{"compound": "1T-VTe₂", "space_group": "P3̄m1, trigonal", "method": "PBE+D3(BJ)", "net moment [μB per atom]": 0.2}
{"compound": "Ru₄CoNiAl₆", "space_group": "Cmmm, orthorhombic", "system": "under biaxial strain of +2% in the (001) plane", "method": "optB86b-vdW", "net moment [μB per atom]": 0.0}
{"compound": "cubic SrRuO3", "space_group": "Pm-3m", "method": "GGA-PBEsol", "remark": "doubtful", "net moment [μB per atom]": 0.3, "observed": "SrRuO3 (GdFeO3-type orthorhombic perovskite, Pnma): saturation moment per atom = 0.32 μB (approximate)"}
{"compound": "MnSe₂O₆", "space_group": "P2₁/c, monoclinic", "system": "uniaxial strain ε = +1.5% along [001]", "method": "r²SCAN", "net moment [μB per atom]": 0.3}
{"compound": "PbVO₃", "space_group": "P4mm, tetragonal", "system": "ε_biax = +2.25% in the (001) plane, all other strains zero", "method": "GGA-PBE", "net moment [μB per atom]": 0.0}
{"compound": "MnPd₂As", "space_group": "Fm3̄m, cubic", "method": "PBE+D2", "net moment [μB per atom]": 1.1}
{"compound": "LaCrGe₃", "space_group": "P6₃/mmc, hexagonal", "system": "ε = +3% along [112̄0], all other strain components zero", "method": "GGA-PBEsol", "net moment [μB per atom]": 0.3, "observed": "unstrained LaCrGe3 (hexagonal, P63/mmc): saturation moment per atom = 0.25 μB"}
{"compound": "CoRuGeSi", "space_group": "P2₁, monoclinic", "method": "GGA-PBE", "net moment [μB per atom]": 0.2}
{"compound": "TiVO4", "space_group": "Cmmm", "system": "+4.5% uniaxial strain along [001], other dimensions held", "method": "optB88-vdW", "net moment [μB per atom]": 0.2}
{"compound": "LiMnAsO4", "space_group": "Pnma", "system": "-0.5% uniaxial strain along [001]", "method": "GGA-PBE", "remark": "not the ground state", "net moment [μB per atom]": 0.7}
{"compound": "ordered Fe₂Sb₀.₅P₀.₅", "space_group": "P4mm, tetragonal", "method": "GGA-PBE", "net moment [μB per atom]": 0.0}
{"compound": "GdFe6Ga2Al4", "space_group": "Immm", "method": "PBE+U", "net moment [μB per atom]": 0.2}
{"compound": "SrMn2O3", "space_group": "Cmmm", "method": "GGA-PBEsol", "net moment [μB per atom]": 1.2}
{"compound": "scheelite-type KRuO₄", "system": "under biaxial strain of +3% in the (110) plane", "method": "GGA-PBE", "net moment [μB per atom]": 0.2}
{"compound": "CrSnO₃", "space_group": "R3, rhombohedral", "method": "r²SCAN", "remark": "not the ground state", "net moment [μB per atom]": 0.0}
{"compound": "Ba₂MnNiO₆", "space_group": "P4/mmm, tetragonal", "system": "uniaxial strain ε = -1% along [110]", "method": "revPBE", "net moment [μB per atom]": 0.4}
{"compound": "Mn₆SnGeC₂", "space_group": "P4/mmm, tetragonal", "method": "revPBE", "net moment [μB per atom]": 0.7, "observed": "MnSn0.166667Ge0.166667C0.333333 (alloy, Pm-3m): saturation moment per atom = 0.144 μB (1.8 K, isothermal magnetization M(H))"}
{"compound": "hexagonal MnNiGe", "space_group": "P6₃/mmc, hexagonal", "system": "uniaxial strain ε = +3% along [11̄00]", "method": "GGA-PBEsol", "net moment [μB per atom]": 1.0}
{"compound": "L10 CoFe", "space_group": "P4/mmm, tetragonal", "system": "external pressure of 7.5 GPa", "method": "GGA-PBE", "net moment [μB per atom]": 2.2, "observed": "CoFe (Pm-3m) at ambient pressure: saturation moment per atom = 2.42 μB (ordered alloy)"}
{"compound": "BiFeO3", "space_group": "R3m", "method": "GGA-PBE", "net moment [μB per atom]": 0.7, "observed": "BiFeO3 (perovskite): saturation moment per atom = 0.01 μB (in a saturating field, 5 K, weak ferromagnetism of canted antiferromagnet, epitaxial film, SQUID magnetometry)"}
{"compound": "Cr₄CN₃", "space_group": "Pmmm, orthorhombic", "method": "GGA-PBE", "net moment [μB per atom]": 0.9}
{"compound": "Mn₄N", "space_group": "Pm3̄m, cubic", "method": "r²SCAN", "net moment [μB per atom]": 2.8, "observed": "saturation moment per atom = 0.2 μB"}
{"compound": "Fe₅Co₂PdNi₂", "space_group": "P4/mmm, tetragonal", "system": "external pressure of 6 GPa", "method": "GGA-PBE", "net moment [μB per atom]": 1.9}
{"compound": "MnNiAsBr", "space_group": "P3m1", "system": "at 16 GPa", "method": "GGA-PBE", "net moment [μB per atom]": 0.7}